DFT results

PET-OMat-S (machine-learned potential) gives MgHgSe2 in P63mc an atomic volume of 28.8 Å3/atom.
SevenNet-0 (machine-learned potential) gives Sn3Ge8Si3 in Cm an atomic volume of 25.3 Å3/atom.
MACE-MPA-0 (machine-learned potential) predicts that CaCu5-type LaCo5 in P6/mmm (at 12 GPa) has an atomic volume of 13.5 Å3/atom. As measured, LaCo5 (P6/mmm) at ambient pressure has a volume of 14.96 Å³/atom (diffraction).
PET-OMAD-S (machine-learned potential) gives B2 LiMg in Pm-3m an atomic volume of 19.8 Å3/atom.
PET-MAD-S 1.6 (machine-learned potential) predicts that LiInTe2 in P3m1 (+0.75% biaxial strain parallel to (0001)) has an atomic volume of 33.2 Å3/atom.
LDA gives Ba2HfTiO6 in P4/mmm (remark: doubtful: the cells may differ in a second way, such as a distortion that only some of them made, so their differences needn't come from the stated change) an atomic volume of 13.2 Å3/atom.
PBE+U gives Eu2MnGa8 in P4/mmm an atomic volume of 20.4 Å3/atom.
PBE predicts that Mg2CuO3 in Immm (under uniaxial strain of +1.6% in the [010] direction) has an atomic volume of 9.7 Å3/atom.
RPBE predicts that VHfCN in P4/mmm (remark: doubtful) has an atomic volume of 11.2 Å3/atom.
r²SCAN predicts that Lu2YSc3O9 in P3m1 has an atomic volume of 12.1 Å3/atom.
PBEsol predicts that BaCaTi2O6 in Fm-3m has an atomic volume of 12.0 Å3/atom.
PBEsol gives TiGeO4 in R-3m an atomic volume of 22.6 Å3/atom.
CHGNet 0.3.0 (machine-learned potential) gives TiMoN2 in P-6m2 an atomic volume of 10.0 Å3/atom.
r²SCAN predicts that WMoGe2Si2 in Amm2 (+2% biaxial strain parallel to (001)) has an atomic volume of 14.7 Å3/atom.
WC predicts that NaCl-type ScS (+1% biaxial strain parallel to (001)) has an atomic volume of 17.5 Å3/atom. In the lab, unstrained ScS (Fm-3m) shows a volume of 17.23 Å³/atom (diffraction).
PBEsol predicts that ordered Ta0.25Nb0.75P in Pmm2 (+2.4% biaxial strain parallel to (010)) has an atomic volume of 16.0 Å3/atom.
PBE gives Li2TaSbO6 in P4/m (at 3 GPa) an atomic volume of 11.3 Å3/atom.
PBEsol gives ScYAl2O6 in P4/mmm an atomic volume of 9.7 Å3/atom.
MACE-MPA-0 (machine-learned potential) gives LiV2O4 in Fd-3m (Fd-3m input geometry) an atomic volume of 11.0 Å3/atom. Measurements on it find a volume of 10.00 Å³/atom (295 K, diffraction).
r²SCAN predicts that LiAsWO6 in Imma has an atomic volume of 13.2 Å3/atom.
PBE+U predicts that EuPd4Si4 in I4/m has an atomic volume of 18.4 Å3/atom.
PBEsol gives Pb2SnSe2Te in Imm2 an atomic volume of 29.4 Å3/atom.
PBE gives L12 TiAl3 in Pm-3m an atomic volume of 15.7 Å3/atom.
PET-OMAD-S+D3(BJ) (machine-learned potential) predicts that HfSSe in P3m1 has an atomic volume of 21.4 Å3/atom.
PBE+D3(BJ) predicts that InS in P-6m2 has an atomic volume of 26.2 Å3/atom. Measurements on InS (Pnnm) find a volume of 23.29 Å³/atom (diffraction).
PBE gives L12 ZrAl3 an atomic volume of 17.3 Å3/atom. In experiments on ZrAl3 (I4/mmm), the volume is 17.26 Å³/atom (diffraction).
PBE predicts that Tm2Co5Sn9 in I4/mmm has an atomic volume of 19.5 Å3/atom.
PBE+D3(BJ) gives ordered W0.5Mo0.5S2 in P-6m2 (+3% biaxial strain parallel to (0001)) an atomic volume of 18.2 Å3/atom.
PBE predicts that Li2AuGe in F-43m (at 4.5 GPa) has an atomic volume of 14.4 Å3/atom. In the lab, Li2AuGe (F-43m) at ambient pressure shows a volume of 14.68 Å³/atom (diffraction).
PBE predicts that GeTiO3 in Pm-3m has an atomic volume of 11.7 Å3/atom.
LDA predicts that SiGe3 in P-4m2 (+1.2% biaxial strain in the (001) plane) has an atomic volume of 21.5 Å3/atom.
PET-OMAD-S (machine-learned potential) gives MoGeC2 in P3m1 an atomic volume of 12.3 Å3/atom.